Simulation summary

Calculations on TmNbO$_4$ (space group C2/c, monoclinic) with HSE06 yield a volume of 11.8 Å³/atom.
With r2SCAN, we obtain for Ca2HfO4 (space group Pbam) a static permittivity of 17.2.
With r2SCAN, we obtain for the (301) surface of Nb$_5$Ga$_3$ (space group I4/mcm, tetragonal) a surface energy of 2.36 J/m2.
Calculations on orthorhombic RuB$_2$ with r2SCAN yield an energy of formation of -0.31 eV/atom.
Calculations on C (space group Immm) with r²SCAN+rVV10 yield a free path beyond which half of the heat is carried at 300 K by the Boltzmann equation in r2SCAN of 558.8 nm, a mean lattice thermal conductivity with one isotope of each element at 300 K by the Boltzmann equation in r2SCAN of 89.10 W/(m K), a share of the heat-carrying phonons' scattering that is by four-phonon collisions at 300 K by the Boltzmann equation in r2SCAN of 0.8 % and a rise in the lattice thermal conductivity in r2SCAN with dispersion forces at 300 K with one isotope of each element of 1.82 %.
With r2SCAN, we obtain for the (012) surface of Sc7Al3 (space group Immm) a work function of 3.51 eV.
With r²SCAN, Reuss's bound at 300 K, we obtain for Cu$_2$Al$_3$ (space group P$\bar{3}$m1, trigonal) a Reuss bulk modulus at 300 K by r2SCAN of 109.7 GPa.
With r2SCAN, we obtain for Zr$_2$Ru$_3$Ga$_9$ (space group Cmcm, orthorhombic) a density of 8.40 g/cm³, an energy above competing phases of 16 meV/atom, a cohesive energy of 4.49 eV/atom and a states at Fermi level of 0.41 per eV per atom.
Calculations on hexagonal SrAl$_2$O$_4$ (space group P6$_3$, hexagonal) with r2SCAN yield a volume of 13.7 Å³/atom. As measured, it has a volume of 13.96 Å³/atom (diffraction).
Calculations on the (001) surface of Y$_2$Ag$_3$ (space group I4/mmm, tetragonal) with r2SCAN yield a surface energy of 1.15 J/m2.
Calculations on CsSmMnSe$_3$ (space group Cmcm, orthorhombic) with HSE06 (remark: 4f levels left out) yield a computed least direct gap of 2.95 eV.
With r²SCAN+U, we obtain for the (11$\bar{1}$) surface of CuTaO$_3$ (space group C2/m, monoclinic) a surface energy of 0.79 J/m2.